DFT results

Formula  Symmetry  Method  Result  expt.
ordered Si₀.₅Ge₂.₅N₄  I4̄  MACE-MPA-0 (machine-learned potential)  shear modulus (Hill average) 95.35 GPa; Young's modulus (Hill average) 244.6 GPa; elastic constant C11 268.5 GPa; elastic constant C12 149.9 GPa; elastic constant C13 145.7 GPa; elastic constant C33 267.3 GPa  -
CoNi₂PdSi₈  Pmm2  SevenNet-0 (machine-learned potential)  shear modulus (Hill average) 17.03 GPa; Young's modulus (Hill average) 49.21 GPa; highest zone-centre vibration of the computed cell 362.6 cm⁻¹; energy of mixing from CoNi3Si8 and CoPd3Si8 in the Pmmm structure 4.378 meV/atom; Poisson's ratio (Hill average) 0.445; longitudinal speed of sound in a polycrystal 5.823 km/s  -
ordered Cd₀.₂Zn₀.₈Te₀.₅S₀.₁Se₀.₄  Pm  Stillinger-Weber (force field)  shear modulus (Hill average) 28.43 GPa; Young's modulus (Hill average) 74.66 GPa; highest zone-centre vibration of the computed cell 407.2 cm⁻¹; energy of mixing from CdZn4S3Se2 and CdZn4Te3Se2 in the Cm structure -2.601 meV/atom; Poisson's ratio (Hill average) 0.313; longitudinal speed of sound in a polycrystal 4.359 km/s  -
Co₃Ni₄Cu₃  P3m1  PET-OMat-S (machine-learned potential)  shear modulus (Hill average) 76.42 GPa; Young's modulus (Hill average) 200.5 GPa; elastic constant C11 299.9 GPa; elastic constant C12 136.8 GPa; elastic constant C13 99.23 GPa; elastic constant C33 327.1 GPa  -
InSb  P4/mmm  PET-OMAD-S (machine-learned potential)  shear modulus (Hill average) 9.80 GPa; Young's modulus (Hill average) 27.59 GPa; Poisson's ratio (Hill average) 0.408; longitudinal speed of sound in a polycrystal 2.904 km/s; transverse speed of sound in a polycrystal 1.142 km/s; elastic Debye temperature 129.8 K  InSb (F-43m): Poisson's ratio 0.298 (isotropic average of measured elastic constants), longitudinal speed of sound 3.8 km/s, transverse speed of sound 1.91 km/s (293 K); InSb (zincblende, F-43m): shear modulus 24.2 GPa (isotropic polycrystal average), Young's modulus 61.9 GPa (isotropic polycrystal average), Debye temperature 200 K (from elastic constants)
YMn6Sn5Ge  P-6m2  MACE-MPA-0 (machine-learned potential)  shear modulus (Hill average) 59.78 GPa; Young's modulus (Hill average) 139.8 GPa; highest zone-centre vibration of the computed cell 233.1 cm⁻¹; energy of mixing from YMn6Sn6 and YMn6Ge6 in the P6/mmm structure 30.43 meV/atom; Poisson's ratio (Hill average) 0.169; longitudinal speed of sound in a polycrystal 4.398 km/s  -
Co₃PdGe₄  C2/m  MACE-MPA-0 (machine-learned potential)  shear modulus (Hill average) 62.42 GPa; Young's modulus (Hill average) 164.6 GPa  -
MgTiO3  C2/m  SevenNet-l3i5+D3(BJ) (machine-learned potential)  shear modulus (Hill average) 64.85 GPa; Young's modulus (Hill average) 170.6 GPa; Poisson's ratio (Hill average) 0.315; longitudinal speed of sound in a polycrystal 7.938 km/s; transverse speed of sound in a polycrystal 4.123 km/s; elastic Debye temperature 628.2 K  MgTiO3 (R-3): Debye temperature 687 K (from elastic constants, from the density and sound velocities measured by Liebermann); MgTiO3 (ilmenite structure, R-3): longitudinal speed of sound 8.38 km/s (polycrystal), transverse speed of sound 4.49 km/s (polycrystal)
Ti₄FeCo₃  Im3̄m  EAM (force field)  shear modulus (Hill average) 37.69 GPa; Young's modulus (Hill average) 103.3 GPa; highest zone-centre vibration of the computed cell 313.0 cm⁻¹; energy of mixing from TiFe and TiCo in the Pm-3m structure -7.573 meV/atom; Poisson's ratio (Hill average) 0.370; longitudinal speed of sound in a polycrystal 5.423 km/s  -
ordered ZnSi₀.₇₅Ge₀.₂₅N₂  P1  MACE-MPA-0 (machine-learned potential)  shear modulus (Hill average) 105.4 GPa; Young's modulus (Hill average) 265.8 GPa; highest zone-centre vibration of the computed cell 883.7 cm⁻¹; energy of mixing from ZnGeN2 and ZnSiN2 in the Pna21 structure 3.812 meV/atom; Poisson's ratio (Hill average) 0.261; longitudinal speed of sound in a polycrystal 8.044 km/s  -
ScSi2NbTe8  Cm  PET-OMAD-S (machine-learned potential)  shear modulus (Hill average) 19.50 GPa; Young's modulus (Hill average) 48.16 GPa; highest zone-centre vibration of the computed cell 340.3 cm⁻¹; Poisson's ratio (Hill average) 0.235; longitudinal speed of sound in a polycrystal 3.005 km/s; transverse speed of sound in a polycrystal 1.768 km/s  -
CdSb4  P21/c  PET-MAD-S 1.6 (machine-learned potential)  shear modulus (Hill average) 11.73 GPa; Young's modulus (Hill average) 31.39 GPa; Poisson's ratio (Hill average) 0.338; longitudinal speed of sound in a polycrystal 2.803 km/s; transverse speed of sound in a polycrystal 1.388 km/s; elastic Debye temperature 145.1 K  -
In₂Ga₄AlAuSb₈  Cm  PET-MAD-S 1.6 (machine-learned potential)  shear modulus (Hill average) 21.25 GPa; Young's modulus (Hill average) 55.80 GPa; highest zone-centre vibration of the computed cell 312.9 cm⁻¹; energy of mixing from InGa2AlSb4 and InGa2AuSb4 in the Pm structure 1.911 meV/atom; Poisson's ratio (Hill average) 0.313; longitudinal speed of sound in a polycrystal 3.667 km/s  -
CaPbF₄  P2₁/m  PET-MAD-S 1.6 (machine-learned potential)  shear modulus (Hill average) 22.23 GPa; Young's modulus (Hill average) 58.47 GPa; Poisson's ratio (Hill average) 0.315; longitudinal speed of sound in a polycrystal 3.630 km/s; transverse speed of sound in a polycrystal 1.887 km/s; elastic Debye temperature 258.8 K  -
W₂TiMoSi₈  P1̄  MACE-MPA-0 (machine-learned potential)  shear modulus (Hill average) 167.0 GPa; Young's modulus (Hill average) 406.4 GPa; highest zone-centre vibration of the computed cell 385.8 cm⁻¹; energy of mixing from WMoSi4 and WTiSi4 in the C2/m structure -15.51 meV/atom  -
ordered AlAs₀.₅P₀.₅  Cm  MACE-MPA-0+D3(BJ) (machine-learned potential)  shear modulus (Hill average) 38.14 GPa; Young's modulus (Hill average) 101.1 GPa; elastic constant C11 156.2 GPa; elastic constant C12 69.64 GPa; elastic constant C13 61.29 GPa; elastic constant C33 168.3 GPa  -